Calculated properties

With DD-r2SCANH with spin-orbit coupling, we obtain for Ge1 O4 Si1 in Cmmm, no. 65 a calculated band gap of 6.88 eV. Calculations on Al4 Ga2 O9 in P-3c1, no. 165 with HSE yield a calculated band gap of 6.62 eV. With HSE, we obtain for Cl1 Ga1 in Fm-3m, no. 225 a calculated band gap of 2.29 eV. Calculations on F3 Ge1 Rb1 in Pna2<sub>1</sub>, no. 33 with DD-r2SCANH with spin-orbit coupling yield a calculated band gap of 7.97 eV. With r2SCAN+rVV10, we obtain for As1 Ru1 Se1 in P-1, no. 2 a calculated band gap of 0.97 eV. Experiment gives PbWO4 (P21/c) an optical gap of 3.75 eV (6 K, exciton band from reflectance with Kramers-Kronig analysis). Calculations on raspite (PbWO<sub>4</sub>) in P2<sub>1</sub>/c, no. 14 with HSE yield a calculated band gap of 3.93 eV. With r2SCAN+rVV10, we obtain for Hf1 Lu1 Nb3 O20 W3 in Cmm2, no. 35 a calculated band gap of 1.21 eV. Calculations on In1 P1 Rb1 in C2/m, no. 12 with G0W0 with spin-orbit coupling yield a calculated band gap of 1.35 eV. With r²SCAN, we obtain for Ti5Si4 in Pnma a calculated band gap of 0.00 eV. With r²SCAN, we obtain for Al3Ge2Sb2 in R3 a calculated band gap of 0.00 eV. With r2SCAN+rVV10, we obtain for NaTlSb4 in C2 a calculated band gap of 0.00 eV. Calculations on Cs1 Na2 Sb3 Sn3 in P3m1, no. 156 with HSE yield a calculated band gap of 0.37 eV. With HSE, we obtain for RbNaAl2Te4 in P4/nbm a calculated band gap of 2.13 eV. Calculations on Ba1 Ge2 N5 P1 in P2<sub>1</sub>2<sub>1</sub>2<sub>1</sub>, no. 19 with HSE yield a calculated band gap of 4.06 eV. Calculations on HgBe3Te4 in C2 (start: r²SCAN) with GW (G0W0@r2SCAN) yield a calculated band gap of 2.83 eV. Calculations on Ga1 Mg2 N4 Sb1 in Pmn2<sub>1</sub>, no. 31 with HSE yield a calculated band gap of 2.64 eV. Calculations on Al1 S1 Si1 in R-3m, no. 166 with HSE yield a calculated band gap of 1.49 eV. With HSE, we obtain for Li2HfWN4 in Pc a calculated band gap of 2.79 eV. Calculations on Be3 Pd2 Si1 in P6<sub>3</sub>/mmc, no. 194 with r²SCAN yield a calculated band gap of 0.00 eV. With HSE, we obtain for Al5 As1 P4 in Cmc2<sub>1</sub>, no. 36 a calculated band gap of 2.59 eV. Experimentally, Ge1 La1 (Pnma) has a band gap of 0 eV (metallic, no gap). With r²SCAN, we obtain for Ge1 La1 in Cmcm, no. 63 a calculated band gap of 0.00 eV. With r²SCAN, we obtain for In1 Nb8 Sb1 in P4/m, no. 83 a calculated band gap of 0.00 eV. Experiment gives LiZnAs (F-43m) a band gap of 1.51 eV. Calculations on Nowotny–Juza LiZnAs with HSE yield a calculated band gap of 1.59 eV. Calculations on B2 Fe1 W2 in Immm, no. 71 with r²SCAN yield a calculated band gap of 0.00 eV. With r2SCAN+D4, we obtain for Ag1 Li1 Se1 in P4/nmm, no. 129 a calculated band gap of 1.10 eV. Calculations on Cu1 Re8 Ti5 in P4/mmm, no. 123 with r²SCAN yield a calculated band gap of 0.00 eV. Calculations on O2 W1 in R3m, no. 160 with r2SCAN+rVV10 yield a calculated band gap of 1.15 eV. Calculations on Hf1 O3 Sn1 in R-3c, no. 167 (ISPIN = 1) with r²SCAN yield a calculated band gap of 2.38 eV. Calculations on skutterudite Sn<sub>3</sub>Ir<sub>2</sub>S<sub>3</sub> with DD-r2SCANH with spin-orbit coupling yield a calculated band gap of 1.32 eV. With HSE, we obtain for Sc2OS2 in Immm a calculated band gap of 1.13 eV. Calculations on O2 Pd1 in R-3m, no. 166 with r²SCAN yield a calculated band gap of 1.51 eV. With DD-RSH-CAM with spin-orbit coupling, we obtain for Ba2Sr2AsPH2 in P21/m a calculated band gap of 1.72 eV.